First-principles data

intermetallic Fe3Pt12Al (P4/mmm), +0.75% (001) biaxial strain
functional: HSE06
remark: doubtful
volume: 15 Å³/atom

In3Al2BP6 (P3m1), at 1.5 GPa
functional: GFN1-xTB (tight binding)
volume: 22 Å³/atom

CuAu-ordered copper indium disulfide (P-4m2)
functional: LDA
volume: 20 Å³/atom
experiment: CuInS2 (I-42d): volume 21.20 Å³/atom (diffraction)

Cd5S4Se (I4/m), -2% uniaxial strain along [001]
functional: MACE-MPA-0 (machine-learned potential)
volume: 21 Å³/atom

ordered SrZnIn0.5Ga2.5 (C2)
functional: r2SCAN+SOC
volume: 21 Å³/atom

Ta2CN (P3m1)
functional: r²SCAN
volume: 14 Å³/atom

GdRu2GeSi (I4mm)
functional: PBEsol
volume: 17 Å³/atom

intermetallic TiNb2PtCu6 (P4mm)
functional: PET-OMat-S (machine-learned potential)
volume: 14 Å³/atom

α-cristobalite germanium oxide (P41212)
functional: MACE-MPA-0 (machine-learned potential)
volume: 16 Å³/atom
experiment: GeO2 (P42/mnm): volume 9.26 Å³/atom (diffraction)

cesium sodium osmium oxide (CsNaOsO4) (I-4)
functional: BLYP
volume: 25 Å³/atom

tantalum(IV) sulfide (R3m), at 6 GPa
functional: vdW-DF3-opt2
volume: 17 Å³/atom
experiment: TaS2 (Fmm2) at ambient pressure: volume 35.06 Å³/atom (diffraction)

magnesium tantalum nitride (Mg2TaN3) (Cmce)
functional: PET-OMat-S (machine-learned potential)
volume: 13 Å³/atom

Zr2SOH2Br2 (Pm)
functional: MACE-MPA-0+D3(BJ) (machine-learned potential)
volume: 17 Å³/atom

intermetallic Mg3Pd4Al2 (P-3m1)
functional: r2SCAN-L
volume: 15 Å³/atom

intermetallic Ta2Ir5Co (Amm2)
functional: PET-OMat-S (machine-learned potential)
volume: 15 Å³/atom

Ca2GeP2 (Cmc21)
functional: PET-OMat-S (machine-learned potential)
volume: 23 Å³/atom

Ga6P2AsSb3 (P3m1)
functional: r²SCAN
volume: 25 Å³/atom

MoPO5 (C2/c), at 6 GPa
functional: MACE-MPA-0 (machine-learned potential)
volume: 12 Å³/atom
experiment: MoPO5 (Cc) at ambient pressure: volume 12.23 Å³/atom (300 K, diffraction)

chromium diphosphide (P-6m2)
functional: HSE06
volume: 14 Å³/atom

H-type lanthanum pyrosilicate, uniaxially strained by +1.6% along [010]
functional: PBEsol
volume: 13 Å³/atom
experiment: unstrained La2Si2O7 (P-1): volume 13.17 Å³/atom (diffraction)

intermetallic W3Au (Pm-3n), uniaxially strained by +0.8% along [111]
functional: r2SCAN+SOC
volume: 16 Å³/atom

intermetallic CaMg2Co6Ni3 (R-3m)
functional: PBE
volume: 14 Å³/atom

intermetallic Fe7Pd (I4/mmm)
functional: PBEsol
volume: 12 Å³/atom

Ti6In2N (P-3m1), at 1.5 GPa
functional: r2SCAN+SOC
volume: 16 Å³/atom